| crystal | symmetry | case | theory | remark | result | observed |
|---|---|---|---|---|---|---|
| indium | Pm-3n, #223 | - | r2SCAN | - | mean atomic volume 27 Å3/atom | In (I4/mmm): volume 26.02 Å³/atom (diffraction) |
| A15 Cr3Rh | Pm-3n, #223 | (001) biaxial strain, ε = +0.5% | HISS | - | N(E) within ~0.2 eV of EF 0.733 states/eV per atom; E_strained − E_unstrained 1.109 meV per atom; average in-plane stress (tensile positive) 2.887 GPa | - |
| C16H12N2O8PtS4 | P-1, #2 | 2 GPa | r2SCAN+D3(BJ) | doubtful | hole eff. mass (directional harmonic avg.) 9.175 m0 | - |
| TaNbPd3 | P4mm | - | r2SCAN | - | calculated density 12.20 g/cm³; mean nearest-neighbour distance 2.727 Å; lattice parameter a 3.341 Å; unit-cell parameter c 14.46 Å; average Pd-site bond length (first coordination sphere) 2.777 Å | - |
| Sc5FePd4 | P4/mmm, #123 | - | MS0 | - | mean atomic volume 17 Å3/atom | - |
| Ga4Al2P3As3 | Pm, #6 | +1.2% uniaxial strain parallel to [100] | PET-OMat-S (machine-learned potential) | - | E_strained − E_unstrained 1.138 meV per atom; σ (uniaxial, tension positive) 1.348 GPa | - |
| bcc tin | Im-3m, #229 | - | r2SCAN | - | lattice parameter a 3.774 Å; calculated density 7.337 g/cm³; mean nearest-neighbour distance 3.268 Å; shortest Sn nearest-neighbour distance 3.268 Å; maximum distance from Sn to its first-shell neighbors 3.268 Å | Sn (phase not stated): density 7.3 g/cm³ (293 K, higher of two allotrope values) |
| Li2ThBi2 | P-3m1 | at 1 GPa | HSE12+SOC | - | mean atomic volume 27 Å3/atom | - |
| RbBe4As3 | P4/mmm, #123 | - | BEEF-vdW | - | CBM effective mass 0.41 m0 | - |
| CrIr4Rh2Pd | P-4m2, #115 | - | vdW-DF | - | N(E) within ~0.2 eV of EF 1.003 states/eV per atom; near-EF spin polarization 7.48 %; maximum local spin moment 1.175 Bohr magnetons | - |
| NiAs-type magnesium telluride | - | -1% uniaxial strain parallel to [11-20] | PBEsol | - | CBM effective mass 0.28 m0 | - |
| NbSn2Se3S3 | R3, #146 | - | r2SCAN+D3(BJ) | - | formation energy per atom -0.7 eV/atom | - |
| ZrAuSn | P6_3/mmc, #194 | - | PET-OMAD-S (machine-learned potential) | - | Hill shear modulus 42.15 GPa; E_VRH 113.1 GPa; ΔE (vs. Pnma phase) 20.86 meV per atom; Poisson's ratio (Voigt–Reuss–Hill average) 0.342; longitudinal wave velocity of the polycrystalline aggregate 3.934 km s⁻¹; vt (polycrystal) 1.928 km s⁻¹ | - |
| SiGe4 | R-3m | at 1.5 GPa | HSE06 | - | lattice parameter a 3.955 Å; unit-cell parameter c 48.40 Å; calculated density 4.842 g/cm³; mean nearest-neighbour distance 2.414 Å; shortest Si nearest-neighbour distance 2.393 Å; maximum distance from Si to its first-shell neighbors 2.395 Å | - |
| Rb2K2ZnP2 | R-3m, #166 | +3.6% [1-100] uniaxial strain, lateral dimensions fixed | SCAN | - | theoretical direct band gap 1.176 eV | - |
| VGeO4 | Pmmn, #59 | - | LDA+U | - | total magnetic moment per atom 0.2 μB per atom | - |